When CN2Zr4 (I4/mmm) is calculated with DFT-HSE06, the average volume per atom is 14.0 Å3/atom.
We ran HSE06+D3(BJ) on NiSe2 (P-3m1) and found that its average volume per atom is 16.8 Å3/atom. In experiments on NiSe2 (Pa-3), the volume is 17.65 Å³/atom (diffraction).
When HfW2C2 (Immm) is calculated with DFT-PBEsol, the E_f is -0.35 eV atom⁻¹.
We ran DFT (LDA) on AlTe (Fm-3m) (+1.5% uniaxial strain along [001], other dimensions held) and found that its lowest q = 0 optical phonon frequency ν_opt (minus sign if imaginary) is 117.4 cm-1.
We ran SevenNet-l3i5 (machine-learned potential) on As2Ga3In3Sb4 (P3m1) and found that its average volume per atom is 31.0 Å3/atom.
We ran DFT-r2SCAN on wurtzite CdSe and found that its lowest q = 0 optical phonon frequency ν_opt (minus sign if imaginary) is 33.95 cm-1.
We ran DFT-HSE06 on GePdZr (P63mc) (remark: doubtful: it includes the strain energy of another functional's geometry) and found that its E_f is -0.99 eV atom⁻¹.
When LuSn2Zn (P4/nmm) is calculated with DFT-PBEsol, the E_f is -0.43 eV atom⁻¹.